Simulation summary

| crystal | symmetry | system | theory | remark | result | experimental value |
|---|---|---|---|---|---|---|
| Mo2NbTi | Imm2 | uniaxial strain ε = -0.8% along [100] | PBE | - | density of electronic states g(E) within roughly 0.2 eV on either side of the Fermi level 0.861 states/eV per atom; average electron speed at the Fermi level 4.263 10⁵ m/s; ΔE vs. the undeformed cell 0.652 meV per atom; σ (uniaxial, tension positive) -1.938 GPa | - |
| GeBi2Te4 | - | sheet, +1.6% uniaxial strain in its plane, at right angles to a shortest lattice vector | PW91 | - | IP 5.1 eV | - |
| gold(I) iodide (AuI) | P4_2/ncm | - | HSE06@PBE | - | calculated bandgap energy 2.1 eV | - |
| H3OF | - | freestanding sheet | rSCAN | - | IP 9.4 eV | - |
| SnCuAg2 | P3m1 | at 10 gigapascals | vdW-DF-C09 | - | calculated bandgap energy 0.0 eV | - |
| Co3Ge2 | P-6m2 | - | PBE | doubtful: it includes the strain energy of another functional's geometry | ΔEf 0.0 eV atom⁻¹ | - |
| Co2Fe3Pt3 | P-4m2 | - | PET-OMat-S (machine-learned potential) | without LO-TO splitting | top zone-centre optical mode 231 cm⁻¹ | - |
| Co3Fe5B4 | Cm | biaxial ε∥ = -2.4%, (010) plane | MACE-MPA-0 (machine-learned potential) | - | ΔE vs. the undeformed cell 16.02 meV per atom; average in-plane normal stress (+ tensile, − compressive) -12.51 GPa | - |
| B1-molybdenum mononitride | Fm-3m | - | optB88-vdW | - | volume 10 Å^3/atom | MoN (P63mc): volume = 10.01 Å³/atom (diffraction) |
| CoB | Cmcm | - | PBE | - | volume 8 Å^3/atom | CoB (Pnma): volume = 7.86 Å³/atom (diffraction) |
| ordered Ta0.5Nb0.5C | P4/mmm | - | PW91 | - | density of electronic states g(E) within roughly 0.2 eV on either side of the Fermi level 0.342 states/eV per atom; average electron speed at the Fermi level 8.523 10⁵ m/s | - |
| ordered Hf0.5Ti0.5VO4 | Imm2 | +1.6% (001) biaxial strain, out-of-plane dimension fixed | PBE+rVV10L | - | total magnetic moment per atom 0.2 μB per atom | - |
| NbFeP | F-43m | - | WC | - | harmonic mean of the directional hole effective masses 0.886 m_0 | - |
| ScInO2 | P6_3/mmc | - | MACE-MPA-0 (machine-learned potential) | - | volume 15 Å^3/atom | - |
| hexagonal LaCl3 | P63/m | -2.4% biaxial strain in the (0001) plane, other dimensions held | PBEsol | - | static dielectric constant 9 | unstrained LaCl3 (hexagonal, P63/m): static permittivity = 8.02 (single crystal, in the basal plane, 82 K, IR reststrahlen reflection fit) |
| hexabromodisilane (SiBr3) | C2/m | applied [100]–[010] shear of +1.12% | r2SCAN+D3(BJ) | - | softest optical mode frequency at q = 0 (negative if unstable) 21.38 cm⁻¹ | - |